revPBE predicts that Ga4PAs3 [No. 25] (on the lattice of Al4PAs3) has a calculated lowest direct band-gap energy E_dir of 0.626 eV. In the lab, Ga4PAs3 (alloy, F-43m) shows a band gap of 1.72 eV (film, photoluminescence).